First-principles data

## α-sodium antimony disulfide
LAK results
volume: 25.0 Å³ per atom
expt.: NaSbS2 (P-1): volume 23.95 Å³/atom (diffraction)

## calcite-type manganese carbonate
PBE+U results
isotropic shear modulus: 41.1 GPa
isotropic Young's modulus: 108 GPa
isotropic Poisson's ratio: 0.310
elastic constant C11: 187 GPa
elastic constant C12: 80.0 GPa
elastic constant C13: 61.8 GPa
expt.: C11 224 GPa (Brillouin scattering), C12 93 GPa (Brillouin scattering), C13 76 GPa (Brillouin scattering)

## CZTS in #82, at the r2SCAN geometry
an optimally tuned hybrid with spin-orbit coupling results
theoretical band gap: 1.37 eV

## Gd₅Si₃ in #193
revPBE results
net magnetic moment: 4.71 μB per atom

## LiTi₂O₄ spinel
vdW-DF-cx results
spin moment of Ti: 0.00 μB

## orthorhombic LuFeO₃ in #62, geometry optimized at the r²SCAN+U level
PBEsol with ACBN0's U's results
theoretical band gap: 2.05 eV
expt.: optical gap 2.06 eV (orthorhombic perovskite, powder, UV-visible absorbance)

## orthorhombic cesium lead bromide
PBE+D3 results
remark: of the electrons alone, at long wavelengths
refractive index: 2.09
birefringence: 0.0440

## CeMoO4Cl in Pc
HSE06+D3 results
remark: D3 may have made this false
spin moment of Ce: 0.95 μB
spin moment of Mo: 0.00 μB

## inverse Heusler Fe₂CoGa
MS2 results
lattice constant a: 5.680 Å

## rhombohedral Bi2Se3 in R-3m
OFR2 results
bulk modulus: 30 GPa
expt.: bulk modulus 53 GPa (rhombohedral tetradymite, 300 K, high-pressure powder XRD)

## skutterudite CeOs₄P₁₂
DFT-r2SCAN results
isotropic shear modulus: 133 GPa
isotropic Young's modulus: 323 GPa
isotropic Poisson's ratio: 0.216
elastic constant C11: 371 GPa
elastic constant C12: 98.0 GPa
elastic constant C13: 98.0 GPa

## SnF4 in I4/mmm
r2SCANh results
theoretical least direct gap: 5.60 eV

## chalcopyrite AgFeSe₂
RPBE results
remark: in its own antiferromagnetic order
net magnetic moment: 0.00 μB per atom

## RuO2 in P42/mnm
DFT-PBE results
lattice constant a: 4.522 Å
expt.: a = 4.52, c = 3.12 Å (C4 (rutile) type)

## CsYCdSe₃ in #63
DFT (LDA) results
theoretical least direct gap: 2.05 eV
expt.: optical gap 2.54 eV (for light along the 11.1 Å axis, at an unstated temperature, by optical absorption, on a single crystal)

## rock-salt TaC in Fm-3m
r2SCANh results
volume: 11.0 Å³ per atom
expt.: volume 11.04 Å³/atom (diffraction)

## AsSeI in #14
DFT-PBEsol results
formation energy: -0.19 eV per atom

## europium in #229
PBE+D3 results
elastic constant C33: 19.5 GPa
elastic constant C44: 19.8 GPa
elastic constant C66: 19.8 GPa

## Ba2B6O9(OH)4 in P21
B3LYP results
volume: 10.3 Å³ per atom
expt.: volume 9.86 Å³/atom (296 K, diffraction)

## melilite-type Sr₂CdGe₂OS₆
DFT-r2SCAN results
volume: 24.3 Å³ per atom

## potassium triniobate in #63
r2SCAN+D4 results
remark: the highest polar mode's
TO phonon at Γ: 997 cm⁻¹

## neodymium hexaboride in #221
r2SCAN+D3 results
elastic constant C33: 495 GPa
elastic constant C44: 76.4 GPa
elastic constant C66: 76.4 GPa
expt.: C44 59 GPa (single crystal, 200 K, ultrasonic)

## LaAl in Cmcm
DFT-PBE results
lattice constant a: 9.488 Å
lattice constant b: 7.773 Å
lattice constant c: 5.761 Å

## bixbyite scandium oxide
PBE0 results
lattice constant a: 9.823 Å
expt.: a = 9.845 Å (cubic)

## rutile tin dioxide
DFT-r2SCAN results
remark: the highest polar mode's
TO phonon at Γ: 598 cm⁻¹

## Rb3Nb2AsSe11 in Cc, on the r2SCAN+rVV10 structure
DD-RSH-CAM with spin-orbit coupling results
theoretical band gap: 2.29 eV

## B2 IrAl in Pm-3m
DFT (LDA) results
lattice constant a: 2.969 Å
expt.: a = 2.977 Å (B2)

## orthorhombic calcium zirconate
optB86b-vdW results
isotropic shear modulus: 89.6 GPa
isotropic Young's modulus: 226 GPa
isotropic Poisson's ratio: 0.261
elastic constant C11: 301 GPa
elastic constant C12: 88.2 GPa
elastic constant C13: 116 GPa
expt.: Young's modulus 180 GPa (ceramic)

## sulvanite Cu₃VS₄
DFT-PBE results
volume: 20.0 Å³ per atom
expt.: volume 19.59 Å³/atom (diffraction)

## K₂CuNbS₄ in #70
DFT-r2SCAN results
volume: 26.5 Å³ per atom
expt.: volume 26.50 Å³/atom (diffraction)

## rock-salt sodium chloride
vdW-DF-cx results
remark: without LO-TO splitting
highest zone-center phonon frequency: 170 cm⁻¹
expt.: NaCl (Fm-3m): highest zone-centre phonon 164 cm⁻¹ (film, far-infrared transmission)

## 2H-tin disulfide
r2SCAN0 results
remark: of the electrons alone, at long wavelengths
refractive index: 2.34
birefringence: 0.575
expt.: refractive index 2.16 (at 589 nm, least principal value), size of the birefringence 0.69 (CdI2 type, single crystal, at 690 nm)